Calculated properties

According to BLYP, Ba2YCu3O7 (barium yttrium copper oxide) in Pmmm has an isotropic shear modulus of 47.2 GPa, an isotropic Young's modulus of 121 GPa, an isotropic Poisson's ratio of 0.279, an elastic constant C11 of 192 GPa, an elastic constant C12 of 106 GPa and an elastic constant C13 of 47.5 GPa. When Ba2YCu3O7 (Pmmm) is measured, the shear modulus is 38.5 GPa (291 K, bulk YBCO with microcracks), the Young's modulus is 182 GPa (orthorhombic, 300 K, self-flux grown, AFM force spectroscopy) and the Poisson's ratio is 0.163 (4.2% porosity, nominal oxygen content).
According to revPBE+D3, Pb in Fm-3m has an isotropic shear modulus of 13.9 GPa, an isotropic Young's modulus of 37.8 GPa, an isotropic Poisson's ratio of 0.363, an elastic constant C11 of 55.3 GPa, an elastic constant C12 of 41.3 GPa and an elastic constant C13 of 41.3 GPa. As measured, Pb (Fm-3m) has a shear modulus of 5.59 GPa (cast), a Young's modulus of 16 GPa, a Poisson's ratio of 0.43 (isotropic), a C11 of 49.66 GPa (fcc, single crystal, 296 K) and a C12 of 41 GPa (single crystal, 298 K).
At the RPBE level, bixbyite In2O3 in Ia-3 shows an isotropic shear modulus of 54.4 GPa, an isotropic Young's modulus of 143 GPa, an isotropic Poisson's ratio of 0.317, an elastic constant C11 of 208 GPa, an elastic constant C12 of 92.2 GPa and an elastic constant C13 of 92.2 GPa. When In2O3 (phase not stated) is measured, the Young's modulus is 160.03 GPa (film, 298 K, crystallised by plasma bombardment at -800 V bias, on glass, 30 nm indentation depth, nanoindentation).
According to PBE0, spinel FeCr2O4 has an isotropic shear modulus of 69.2 GPa, an isotropic Young's modulus of 186 GPa, an isotropic Poisson's ratio of 0.343, an elastic constant C11 of 258 GPa, an elastic constant C12 of 167 GPa and an elastic constant C13 of 167 GPa. Measurements on it find a shear modulus of 104.9 GPa (chromite, spinel, single crystal, 298 K), a C11 of 322.5 GPa (chromite, single crystal, 298 K) and a C12 of 143.7 GPa (chromite, single crystal, 298 K).
At the r²SCAN level, BaSO4 in Pnma shows an isotropic shear modulus of 20.4 GPa, an isotropic Young's modulus of 54.7 GPa, an isotropic Poisson's ratio of 0.344, an elastic constant C11 of 96.9 GPa, an elastic constant C12 of 51.7 GPa and an elastic constant C13 of 35.0 GPa. Measurements on BaSO4 (Pnma) find a shear modulus of 22.3 GPa (barite, isotropic polycrystal average), a Young's modulus of 57.8 GPa (barite, polycrystal, natural massive barite) and a Poisson's ratio of 0.32 (barite, isotropic polycrystal average).
At the MS2 level, cubic NbC shows an isotropic shear modulus of 219 GPa, an isotropic Young's modulus of 534 GPa, an isotropic Poisson's ratio of 0.220, an elastic constant C11 of 711 GPa, an elastic constant C12 of 121 GPa and an elastic constant C13 of 121 GPa. As measured, NbC (Fm-3m) has a shear modulus of 188 GPa (B1, 300 K), a Young's modulus of 580 GPa, a Poisson's ratio of 0.227, a C11 of 620 GPa (rock salt, single crystal) and a C12 of 200 GPa (rock salt, single crystal).
At the rVV10 level, TiOCl in Pmmn shows an isotropic shear modulus of 32.2 GPa, an isotropic Young's modulus of 78.3 GPa, an isotropic Poisson's ratio of 0.217, an elastic constant C11 of 150 GPa, an elastic constant C12 of 14.4 GPa and an elastic constant C13 of 20.4 GPa.
According to HSE, monoclinic Cu2GeS3 in Cc has an isotropic shear modulus of 35.0 GPa, an isotropic Young's modulus of 90.7 GPa, an isotropic Poisson's ratio of 0.294, an elastic constant C11 of 130 GPa, an elastic constant C12 of 48.0 GPa and an elastic constant C13 of 40.7 GPa.
According to RPBE, BaZnF4 in Cmc21 has an isotropic shear modulus of 19.0 GPa, an isotropic Young's modulus of 50.4 GPa, an isotropic Poisson's ratio of 0.328, an elastic constant C11 of 98.2 GPa, an elastic constant C12 of 34.2 GPa and an elastic constant C13 of 51.0 GPa.
According to LAK, chalcopyrite CuGaSe2 has an isotropic shear modulus of 33.8 GPa, an isotropic Young's modulus of 86.2 GPa, an isotropic Poisson's ratio of 0.276, an elastic constant C11 of 92.8 GPa, an elastic constant C12 of 48.1 GPa and an elastic constant C13 of 51.0 GPa.
According to rev-vdW-DF2, fluorite-type SrCl2 in Fm-3m has an isotropic shear modulus of 14.5 GPa, an isotropic Young's modulus of 38.6 GPa, an isotropic Poisson's ratio of 0.329, an elastic constant C11 of 73.0 GPa, an elastic constant C12 of 19.9 GPa and an elastic constant C13 of 19.9 GPa. When it is measured, the shear modulus is 16.1 GPa (fluorite), the Poisson's ratio is 0.313 (fluorite, single crystal, 300 K, isotropic Hill average from single-crystal elastic constants, ultrasonic pulse), the C11 is 68 GPa (fluorite, single crystal, 300 K, ultrasonic) and the C12 is 16.4 GPa.
According to r2SCAN+rVV10, hcp Zr has an isotropic shear modulus of 41.3 GPa, an isotropic Young's modulus of 108 GPa, an isotropic Poisson's ratio of 0.313, an elastic constant C11 of 156 GPa, an elastic constant C12 of 64.5 GPa and an elastic constant C13 of 64.8 GPa. In the lab, it shows a shear modulus of 36.8 GPa, a Young's modulus of 98 GPa (hcp), a Poisson's ratio of 0.34 (polycrystal, 295 K), a C11 of 143.4 GPa (hcp, single crystal, 298 K), a C12 of 72.8 GPa (hcp, single crystal, 298 K) and a C13 of 65.4 GPa (single crystal, 300 K).
According to B3LYP, zinc-blende ZnSe in F-43m has an isotropic shear modulus of 29.3 GPa, an isotropic Young's modulus of 74.9 GPa, an isotropic Poisson's ratio of 0.277, an elastic constant C11 of 81.1 GPa, an elastic constant C12 of 43.3 GPa and an elastic constant C13 of 43.3 GPa. As measured, it has a shear modulus of 29 GPa (polycrystal, 298 K), a Young's modulus of 71 GPa (298 K, Irtran 4), a Poisson's ratio of 0.28 (zinc blende), a C11 of 80 GPa (300 K) and a C12 of 49.8 GPa (298 K).
At the AM05 level, akimotoite (MgSiO3) in R-3 shows an isotropic shear modulus of 124 GPa, an isotropic Young's modulus of 306 GPa, an isotropic Poisson's ratio of 0.240, an elastic constant C11 of 433 GPa, an elastic constant C12 of 144 GPa and an elastic constant C13 of 73.7 GPa. As measured, MgSiO3 (R-3) has a shear modulus of 132 GPa (single crystal, Brillouin spectroscopy at room conditions), a Poisson's ratio of 0.24 (akimotoite), a C11 of 472 GPa (ilmenite, single crystal), a C12 of 168 GPa (ilmenite, single crystal) and a C13 of 70 GPa (ilmenite, single crystal). As measured, MgSiO3 (phase not stated) has a Young's modulus of 90 GPa (ceramic).
At the OFR2 level, alpha-Ge shows an isotropic shear modulus of 54.6 GPa, an isotropic Young's modulus of 127 GPa, an isotropic Poisson's ratio of 0.163, an elastic constant C11 of 117 GPa, an elastic constant C12 of 35.8 GPa and an elastic constant C13 of 35.8 GPa. When it is measured, the shear modulus is 56.4 GPa (isotropic-solid value), the Young's modulus is 128 GPa, the Poisson's ratio is 0.27 (diamond, 300 K), the C11 is 128.53 GPa (single crystal, 293 K, high purity) and the C12 is 48.3 GPa (single crystal, 300 K).
At the AM05 level, eulytine (Bi4Si3O12) shows an isotropic shear modulus of 51.2 GPa, an isotropic Young's modulus of 118 GPa, an isotropic Poisson's ratio of 0.152, an elastic constant C11 of 128 GPa, an elastic constant C12 of 20.5 GPa and an elastic constant C13 of 20.5 GPa.
At the RPBE level, Eu in Im-3m shows an isotropic shear modulus of 7.95 GPa, an isotropic Young's modulus of 19.6 GPa, an isotropic Poisson's ratio of 0.231, an elastic constant C11 of 26.3 GPa, an elastic constant C12 of 1.5 GPa and an elastic constant C13 of 8.9 GPa. Experimentally, Eu (bcc, Im-3m) has a shear modulus of 7.9 GPa (300 K), a Young's modulus of 18.2 GPa (298 K) and a Poisson's ratio of 0.152.
At the rev-vdW-DF2 level, rock-salt ZrC in Fm-3m shows an isotropic shear modulus of 167 GPa, an isotropic Young's modulus of 403 GPa, an isotropic Poisson's ratio of 0.207, an elastic constant C11 of 484 GPa, an elastic constant C12 of 102 GPa and an elastic constant C13 of 102 GPa. Experimentally, it has a shear modulus of 172 GPa (single crystal, 298 K, carbon-deficient, C/Zr 0.94-0.89), a Young's modulus of 390 GPa (293 K), a Poisson's ratio of 0.2 (face-centred cubic), a C11 of 472 GPa (cubic, single crystal, 298 K) and a C12 of 98.7 GPa (rock salt, single crystal).
At the vdW-DF3-opt2 level, wurtzite CdSe shows an isotropic shear modulus of 13.5 GPa, an isotropic Young's modulus of 37.0 GPa, an isotropic Poisson's ratio of 0.374, an elastic constant C11 of 67.8 GPa, an elastic constant C12 of 42.4 GPa and an elastic constant C13 of 35.6 GPa. When it is measured, the shear modulus is 15 GPa (polycrystal, 298 K), the Young's modulus is 41 GPa (polycrystal, 298 K), the Poisson's ratio is 0.37, the C11 is 74 GPa (single crystal, 298 K), the C12 is 45.16 GPa (hexagonal, single crystal, 298 K) and the C13 is 39.3 GPa (hexagonal, single crystal, constant electric field).
According to optB86b-vdW, cohenite (Fe3C) has an isotropic shear modulus of 75.3 GPa, an isotropic Young's modulus of 203 GPa, an isotropic Poisson's ratio of 0.346, an elastic constant C11 of 376 GPa, an elastic constant C12 of 167 GPa and an elastic constant C13 of 131 GPa. In the lab, Fe3C (Pnma) shows a shear modulus of 74 GPa (laser ultrasonics at room temperature), a Young's modulus of 196 GPa (cementite, polycrystal) and a Poisson's ratio of 0.361 (cementite).
According to OFR2, Tl in P63/mmc has an isotropic shear modulus of 6.18 GPa, an isotropic Young's modulus of 17.5 GPa, an isotropic Poisson's ratio of 0.417, an elastic constant C11 of 40.0 GPa, an elastic constant C12 of 33.0 GPa and an elastic constant C13 of 29.0 GPa. In the lab, it shows a shear modulus of 2.8 GPa (hexagonal), a Young's modulus of 8 GPa (hcp), a Poisson's ratio of 0.46 (hcp), a C11 of 40.8 GPa (hexagonal, single crystal, 298 K, adiabatic), a C12 of 35.4 GPa (single crystal, 300 K, ultrasonic pulse-echo) and a C13 of 29 GPa (hexagonal, single crystal, 298 K, adiabatic).
According to PBE+D3, chalcopyrite CuAlS2 in I-42d has an isotropic shear modulus of 35.2 GPa, an isotropic Young's modulus of 93.3 GPa, an isotropic Poisson's ratio of 0.326, an elastic constant C11 of 117 GPa, an elastic constant C12 of 72.6 GPa and an elastic constant C13 of 75.8 GPa.
According to GGA-PBEsol, B32 LiIn has an isotropic shear modulus of 14.1 GPa, an isotropic Young's modulus of 37.7 GPa, an isotropic Poisson's ratio of 0.337, an elastic constant C11 of 43.1 GPa, an elastic constant C12 of 36.1 GPa and an elastic constant C13 of 36.1 GPa. Experimentally, it has a C11 of 55.89 GPa (single crystal, 293 K, ultrasonic) and a C12 of 41.69 GPa (single crystal, 293 K, ultrasonic).
According to LDA, β-K2SO4-type Tl2SeO4 (remark: it relaxed far from the starting structure) has an isotropic shear modulus of 9.76 GPa, an isotropic Young's modulus of 27.0 GPa, an isotropic Poisson's ratio of 0.384, an elastic constant C11 of 45.7 GPa, an elastic constant C12 of 27.0 GPa and an elastic constant C13 of 35.8 GPa.
According to rev-vdW-DF2, orthorhombic CaZrO3 has an isotropic shear modulus of 89.5 GPa, an isotropic Young's modulus of 226 GPa, an isotropic Poisson's ratio of 0.260, an elastic constant C11 of 299 GPa, an elastic constant C12 of 87.2 GPa and an elastic constant C13 of 114 GPa. Experiment gives it a Young's modulus of 180 GPa (ceramic).
According to optB88-vdW, tetragonal BaWO4 has an isotropic shear modulus of 26.3 GPa, an isotropic Young's modulus of 69.4 GPa, an isotropic Poisson's ratio of 0.318, an elastic constant C11 of 98.7 GPa, an elastic constant C12 of 57.7 GPa and an elastic constant C13 of 44.3 GPa.
At the r2SCANh level, alpha-BeH2 shows an isotropic shear modulus of 26.5 GPa, an isotropic Young's modulus of 60.0 GPa, an isotropic Poisson's ratio of 0.132, an elastic constant C11 of 50.3 GPa, an elastic constant C12 of 2.0 GPa and an elastic constant C13 of 2.9 GPa.
According to SCAN, bertrandite (Be4Si2O7(OH)2) has an isotropic shear modulus of 80.8 GPa, an isotropic Young's modulus of 172 GPa, an isotropic Poisson's ratio of 0.0663, an elastic constant C11 of 219 GPa, an elastic constant C12 of 3.1 GPa and an elastic constant C13 of 11.1 GPa.
At the PBE+D3 level, Ca2Fe2O5 in Pnma shows an isotropic shear modulus of 49.5 GPa, an isotropic Young's modulus of 131 GPa, an isotropic Poisson's ratio of 0.326, an elastic constant C11 of 185 GPa, an elastic constant C12 of 92.1 GPa and an elastic constant C13 of 88.9 GPa.
According to r2SCAN+D3, TmZn in Pm-3m has an isotropic shear modulus of 43.2 GPa, an isotropic Young's modulus of 109 GPa, an isotropic Poisson's ratio of 0.260, an elastic constant C11 of 112 GPa, an elastic constant C12 of 57.7 GPa and an elastic constant C13 of 57.7 GPa. Experiment gives TmZn (Pm-3m) a shear modulus of 38.1 GPa (single crystal, 300 K, Hill average of measured single-crystal elastic constants), a Young's modulus of 97 GPa (single crystal, 300 K, Hill average of measured single-crystal elastic constants), a Poisson's ratio of 0.27 (single crystal, 300 K, Hill average of measured single-crystal elastic constants), a C11 of 103 GPa (300 K) and a C12 of 55.2 GPa (at 300 K).
At the PBE0 level, mullite-type Bi2Ga4O9 shows an isotropic shear modulus of 57.8 GPa, an isotropic Young's modulus of 146 GPa, an isotropic Poisson's ratio of 0.260, an elastic constant C11 of 145 GPa, an elastic constant C12 of 72.6 GPa and an elastic constant C13 of 57.6 GPa.
At the OFR2 level, B1 NaBr shows an isotropic shear modulus of 14.4 GPa, an isotropic Young's modulus of 36.2 GPa, an isotropic Poisson's ratio of 0.256, an elastic constant C11 of 53.3 GPa, an elastic constant C12 of 10.4 GPa and an elastic constant C13 of 10.4 GPa. When it is measured, the shear modulus is 11.6 GPa, the Young's modulus is 29 GPa, the Poisson's ratio is 0.264 (isotropic average of measured elastic constants), the C11 is 39.7 GPa (NaCl type, single crystal, 298 K) and the C12 is 9.86 GPa (4.2 K).